Simulation summary

1. BaSn2O3 (space group C2/c): hybrid DFT (HSE06) formation energy -1.8 eV/atom
2. disilver sulfide (space group P2_12_12_1): DFT (r2SCAN) volume 18 Å³/atom; vs expt.: Ag2S (P21/c): volume = 18.95 Å³/atom (diffraction)
3. ZrSnS4 (space group Imma): DFT (PBEsol) (remark: without LO-TO splitting) highest zone-center phonon frequency 327 cm-1
4. ErCo2Si2 (space group I4/mmm): r2SCAN+SOC density of states within about 0.4 eV of the Fermi level 1.122 states/eV per atom, largest spin moment on one atom 2.807 μB, largest orbital moment on one atom, in size 1.048 μB
5. ordered PbS0.4Se0.2Te0.4(010) surface (space group C2/m), d_slab = 6.5 Å: DFT (r2SCAN) electron affinity 4.2 eV
6. TaWSSe3 (space group P-6m2), neutral Se vacancy (site 2 of 3), 36-atom cell: r2SCAN+SOC density of states within about 0.4 eV of the Fermi level 0.295 states/eV per atom
7. scheelite-type scandium orthovanadate (space group I4_1/a), neutral O vacancy, supercell size: 24 atoms, reference: pure elements: DFT (r2SCAN) formation energy 4.4 eV
8. Lu4In2C3At6 (space group C2/m): rev-vdW-DF2 (remark: doubtful: the gap is so narrow that the bands may be crossed or inverted) calculated band gap 0.0 eV